According to DFT (LDA), BiCu [Pmma] has a V/N of 20.9 Å³/atom. At the DFT (r2SCAN) level, Se on the Cl site in AgRb2Br3Cl [Amm2] (25% Se) shows a density of states within about 0.4 eV of the Fermi energy of 0.400 states/eV per atom. According to HSE12s+SOC, a (110)-oriented SnSeTe surface [C2/m] (3.8 Å film) (remark: doubtful: this k-mesh is coarse for a metal) has an ionisation energy of 6.25 eV. At the HISS level, a (100)-oriented ZnBaO2 surface [Pna2_1] (12.6 Å film) shows an EA of 0.61 eV. At the hybrid DFT (HSE06) level, ZnTe2V2O10 [P-1] shows a theoretical width of the largest electronic gap close to E_F of 3.087 eV and a theoretical highest occupied to lowest unoccupied eigenvalue gap of 3.087 eV. At the hybrid DFT (HSE06) level, a (110)-oriented Mo4W5Nb surface [P4/mmm] (4.5 Å film) shows a density of states within about 0.2 eV of the Fermi energy of 0.840 states/eV per atom. According to DFT (PBEsol), a (11-20)-oriented ZnAu2PtSc4 surface [R-3m] (11.7 Å film) has a density of states within about 0.2 eV of the Fermi energy of 0.795 states/eV per atom. At the vdW-DF2 level, Y on the Ba site in BaH5O3Cl [P4/nmm] (1 in 4) (remark: doubtful: the moment doesn't fit the electron count, so bands are partly filled on this k-mesh) shows a total magnetic moment per cell of 0.880 μ_B and a highest spin magnetic moment among all atomic sites of 0.579 μ_B. According to optPBE-vdW, NiWO4 [P2/c] (remark: not the ground state) has a theoretical width of the largest electronic gap close to E_F of 0.632 eV and a theoretical highest occupied to lowest unoccupied eigenvalue gap of 0.632 eV. In the lab, it shows an optical gap of 3.0 eV (from a Tauc plot that assumes an indirect gap, at room temperature, by optical absorption, on a platelet of compacted powder). According to hybrid DFT (HSE06), a neutral Al interstitial in Li5AlS4 [P21/m] (40-atom cell) has a theoretical width of the largest electronic gap close to E_F of 1.915 eV and a theoretical highest occupied to lowest unoccupied eigenvalue gap of 0.000 eV. At the DD-r2SCANH level, Cl on the S site in SiSSe [P-1] (1 in 12) shows a theoretical width of the largest electronic gap close to E_F of 2.762 eV, a theoretical highest occupied to lowest unoccupied eigenvalue gap of 2.762 eV, a total magnetic moment per cell of 1 μ_B and a highest spin magnetic moment among all atomic sites of 0.283 μ_B. According to DFT (r2SCAN), a (11-20)-cut slab of ZnMn2C (about 8 Å thick (on the ordered crystal's own axes), with Fe for the outermost Mn) (remark: doubtful) has a work function Φ of 4.39 eV.